According to r2SCAN+D3(BJ)+SOC, Hf₂RuAu in Fm3̄m has a calculated band gap Eg of 0.00 eV.

According to GGA-PBEsol, otavite (cadmium(II) carbonate) in R3̄c (at a pressure of 3 GPa) has an elastic stiffness constant C33 of 111.0 GPa, an elastic stiffness constant C44 of 39.16 GPa, a ν_VRH of 0.358, a longitudinal sound speed in the polycrystalline material of 5.698 km s⁻¹, a transverse wave speed cT in a polycrystalline solid of 2.677 km s⁻¹ and a Debye temperature derived from elastic moduli of 401.5 K.

According to PET-OMat-S (machine-learned potential), Sr₃Al₂As₄ in C2/c has a mean atomic volume of 27.5 Å^3/atom.

According to DFT-LDA, AgMgZn₄ in P6̄ has a near-Fermi-level density of states (DOS, window half-width ≈ 0.4 eV) of 0.208 states/eV per atom.

At the GGA-PBEsol level, AgGeNO in Pmc21 shows a bulk modulus K of 71 GPa.

According to r2SCAN meta-GGA, MgTe (magnesium telluride) in P4₂/mnm has a volumetric mass density of 3.579 g/cc, a mean nearest-neighbour (NN) spacing of 2.782 Å, a lattice parameter a of 7.794 Å, a unit-cell parameter c of 4.640 Å and a mean distance d_avg of the 4 nearest atoms from the Mg site of 2.799 Å. In the lab, MgTe (wurtzite, P63mc) shows a density of 3.85 g/cm³.

According to SevenNet-l3i5 (machine-learned potential), ZnLaPt₂Al₂ in P3̄m1 has a formation enthalpy of -0.93 eV/atom.

According to GGA-PBEsol, MgS in F-43m has a bulk modulus K of 58 GPa. Experiment gives MgS (Fm-3m) a bulk modulus of 78.9 GPa (powder, high-pressure equation of state).

According to GGA-PBEsol, Pt₅Ga in P6̄2m has a near-Fermi-level density of states (DOS, window half-width ≈ 0.2 eV) of 1.028 states/eV per atom, a Hill-averaged shear modulus GH of 48.92 GPa, an E_VRH of 138.0 GPa, an elastic stiffness constant C11 of 339.9 GPa, an elastic stiffness constant C12 of 228.0 GPa and an elastic stiffness constant C13 of 207.6 GPa.

According to r2SCAN meta-GGA, fluorite-type cobalt disilicide ([110]–[001] shear strain: +2.25%) has a lowest optical phonon frequency at Γ (imaginary shown as negative) of 333.4 cm⁻¹.

According to r2SCAN meta-GGA, Ca₂MgAsSb in Cmc2₁ (at a pressure of 2 GPa) has a distance from Sb to its farthest first-shell neighbor of 3.230 Å and a volume change of -4.267 %.

According to LDA (VWN), rock salt zinc telluride has a near-Fermi-level density of states (DOS, window half-width ≈ 0.2 eV) of 0.544 states/eV per atom and a Fermi-surface average of vF of 6.373 10⁵ m/s.

According to CAM-B3LYP, BaBeSnO₄ in Cm has a calculated minimum vertical band gap of 7.588 eV.

According to r2SCAN+rVV10, BaSrCa₂P₂O in I4mm (-1% uniaxial deformation along [001]) has a calculated minimum vertical band gap of 1.077 eV.

At the DFT-LDA level, ordered Sn₀.₅Si₀.₅O₂ in Cmmm shows a Hill-averaged shear modulus GH of 134.5 GPa, an E_VRH of 343.9 GPa, a ν_VRH of 0.278, a longitudinal sound speed in the polycrystalline material of 8.555 km s⁻¹ and a transverse wave speed cT in a polycrystalline solid of 4.741 km s⁻¹.

At the PET-OMAD-S (machine-learned potential) level, AuPdSn in P4/nmm shows a mean atomic volume of 18.5 Å^3/atom.